Calculated properties

PBE run on GaSb2P2As (No. 156) (remark: doubtful: it relaxed to a cell whose proportions differ from the given one's by over 8%; without LO-TO splitting) finished: highest-frequency Γ mode without LO–TO splitting = 343 cm⁻¹
HSE06 run on ordered SrTe0.75Se0.25 (No. 221) finished: calculated direct band gap = 2.645 eV
PET-OMat-S (machine-learned potential) run on MnCu3 (No. 123) (remark: not the ground state) finished: C44 = 82.93 GPa, VRH Poisson's ratio = 0.334, longitudinal sound velocity v_l (polycrystalline) = 4.538 km/s, transverse elastic wave velocity in the polycrystal = 2.267 km/s, Θ_D (elastic) = 327.6 K
LDA run on Pb2TiVS6 (No. 25), under biaxial strain of -0.8% in the (001) plane finished: cell volume per atom = 21.4 Å³/atom
PBEsol run on NiPdGeSi (Pm), -2% biaxial strain in the (100) plane finished: longest Ni–X distance (X = first-shell neighbor) = 2.935 Å, (100) out-of-plane strain = 2.407 %
r²SCAN run on RuAl2Co (No. 225) finished: average band velocity magnitude at E_F = 6.254 10⁵ m/s
SevenNet-l3i5+D3(BJ) (machine-learned potential) run on AgGaSeTe (No. 24) finished: cell volume per atom = 27.4 Å³/atom
WC run on Ag3Cu4Al3 (No. 156), under biaxial strain of +4.5% in the (0001) plane finished: electronic DOS in a window of about ±0.2 eV centered on the Fermi energy = 0.277 states/eV per atom
PBE run on Sn2Ge5C (No. 156) finished: electronic DOS in a window of about ±0.2 eV centered on the Fermi energy = 0.279 states/eV per atom
CHGNet 0.3.0 (machine-learned potential) run on Ga6AlSb7 (No. 44), at a pressure of 3 GPa finished: cell volume per atom = 27.7 Å³/atom
HSE06@PBE run on Zn2PbGeO6 (No. 146) (remark: doubtful: the step to a band edge, which was taken from another method's bands, may not hold here) finished: calculated band gap E_g = 1.52 eV
LDA run on Co3PtTe4 (No. 10) (remark: doubtful: it includes the strain energy of another functional's geometry) finished: E_form = -0.11 eV per atom
PET-MAD-S 1.6 (machine-learned potential) run on Al4Br7 (No. 166) (remark: without LO-TO splitting) finished: highest-frequency Γ mode without LO–TO splitting = 419 cm⁻¹
LDA run on VNiCu (Imm2), -1.5% uniaxial strain along [001] (remark: doubtful: the k-mesh, or the interpolation on it, may be too coarse) finished: density of states at the Fermi energy = 0.669 states/eV per atom
MACE-MPA-0 (machine-learned potential) run on MgZn6O7 (Imm2), +1% biaxial strain in the (001) plane finished: elastic strain energy = 0.789 meV per atom, direction-averaged in-plane stress σ_ip (positive for tension) = 0.998 GPa
HSE06@PBE run on vacancy-ordered double perovskite Cs2PtCl6, under biaxial strain of -0.75% in the (001) plane finished: calculated band gap E_g = 3.37 eV [lab value: unstrained Cs2PtCl6 (Fm-3m): optical gap 2.16 eV (powder)]